First-principles data

[PBE0] LiC (Immm): calculated band gap Eg = 5.3 eV
[HSE06@PBE] Ba2NBr (R-3m, No. 166): calculated band gap Eg = 2.1 eV
[HSE06@PBE] Mg2SiO4 (Fd-3m, No. 227), +2.4% uniaxial strain along [001]: calculated band gap Eg = 6.8 eV; vs observed: unstrained Mg2SiO4 (Pnma): optical gap = 8.4 eV (optical absorption and reflectivity)
[TASK] stishovite (SiO2) (P42/mnm, No. 136), +2% uniaxial strain along [100], other dimensions held: calculated band gap Eg = 7.6 eV; vs observed: unstrained SiO2 (P42/mnm): optical gap = 8.75 eV (single crystal, 290 K, optical absorption threshold)
[r2SCAN+SOC] HfWRuC (P-6m2): calculated band gap Eg = 0.0 eV
[GW (G0W0@PBEsol)] zinc-blende CdSe (F-43m), at 1.5 GPa: calculated band gap Eg = 1.3 eV; vs observed: CdSe (zincblende, F-43m) at ambient pressure: band gap = 1.67 eV
[GW (G0W0@PBE)] zinc blende ZnS (F-43m, No. 216): calculated band gap Eg = 3.2 eV; vs observed: band gap = 3.54 eV (zincblende, 300 K, direct)
[HSE] ScAlN2 (P-4m2, No. 115): calculated band gap Eg = 3.3 eV
[PBE0@PBE] rock salt PbTe (Fm-3m, No. 225): calculated band gap Eg = 1.5 eV; vs observed: band gap = 0.31 eV (direct)
[LAK] SrGaSnH (P3m1), on the lattice of BaGaSnH: calculated band gap Eg = 0.4 eV
[GGA-PBEsol] Tl2CdCl4 (I4/mmm, No. 139), on the lattice of Cs2CdCl4: calculated band gap Eg = 2.9 eV
[HSEsol] CdSnSeTe (P3m1, No. 156), on the lattice of CdZnSeTe: calculated band gap Eg = 0.0 eV
[PBEsol+D3(BJ)] NaInO2 (R-3m), +1% uniaxial strain along [0001]: calculated band gap Eg = 2.0 eV; vs observed: unstrained NaInO2 (rhombohedral delafossite, R-3m): band gap = 3.9 eV (powder, diffuse reflectance spectroscopy)
[GGA-PBE] γ-CuBr (F-43m), at 1.5 GPa: calculated band gap Eg = 0.5 eV; vs observed: CuBr (γ, F-43m) at ambient pressure: band gap = 2.91 eV (298 K, direct)
[HSE] B1 BaS, +2.4% biaxial strain in the (001) plane: calculated band gap Eg = 3.1 eV; vs observed: unstrained BaS (NaCl structure, Fm-3m): band gap = 3.81 eV (2 K, indirect, X-Gamma)
[HSE] rhombohedral BaTiO3, at 7.5 GPa: calculated band gap Eg = 3.4 eV; vs observed: BaTiO3 (P4mm): band gap = 3.3 eV (n-type)